DFT results

ZrTiO4 (I41/amd); r²SCAN+U; shear modulus: 54 GPa; Young's modulus: 148 GPa; vs experiment: ZrTiO4 (alloy, Pbcn): Young's modulus 161 GPa (impulse excitation on ceramics of several porosities)
Bi2NOF11 (P1); the Bethe-Salpeter equation for an X-ray absorption spectrum (on r²SCAN's bands); cross-section at the first peak of the O K edge by the Bethe-Salpeter equation: 10.01 Mb
Zr7I6Br8 (R3); r2SCAN; shear modulus: 13 GPa; Young's modulus: 32 GPa
rhenium osmium gallium germanide ReOs2GaGe4 (Pnn2), temperature: 300; Boltzmann equation in PET-MAD, on a structure that the potential relaxed and DFT didn't; share of the lattice thermal conductivity that is tunnelling between modes at 300 K by the Boltzmann equation in a learned potential: 30.84 %; share of the heat-carrying phonons' scattering that is by four-phonon collisions at 300 K by the Boltzmann equation in a learned potential: 12.7 %; free path beyond which half of the heat is carried at 300 K by the Boltzmann equation in a learned potential: 10.7 nm; lattice thermal conductivity along a at 300 K by the Boltzmann equation in a learned potential: 1.78 W/(m K); lattice thermal conductivity along b at 300 K by the Boltzmann equation in a learned potential: 1.57 W/(m K); lattice thermal conductivity along c at 300 K by the Boltzmann equation in a learned potential: 1.24 W/(m K)
CsGeTe2 (10-1) surface (P21/c); r²SCAN+rVV10 (remark: perhaps lowered by a distortion); surface energy: 0.31 J/m2
Ba4BiZr2SbO12 (R3); r2SCAN; volume: 15.3 Å³/atom
BaBi3O4SeI (P4/nmm); Meep, on r²SCAN with the gap of HSE06; wire grid's extinction ratio at 248 nm: 47.2 dB; wire grid's transmittance at 248 nm: 40 %
ordered Hf0.25Ti0.75O2 (201) surface (P-4m2); r²SCAN+rVV10; surface energy: 1.06 J/m2
Li4O(O2) (P-6m2); r²SCAN, of the electrons alone, at long wavelengths; birefringence: 0.322; refractive index: 1.763
potassium nickel oxide K2NiO2 (Immm); r²SCAN+U; shear modulus: 33 GPa; Young's modulus: 86 GPa
samarium tantalum nitride Sm4TaN5 (C2/m); r2SCAN; width of the clear window above the lowest plasmon: 0.00 eV; width of the hyperbolic range of photon energy: 0.00 eV; chroma C*: 22; lightness L*: 43; redness a*: 13; yellowness b*: -18
strontium vanadium oxide SrV3O9 (C2221); r2SCAN; density: 2.89 g/cm³; energy above competing phases: 127 meV/atom; cohesive energy: 5.68 eV/atom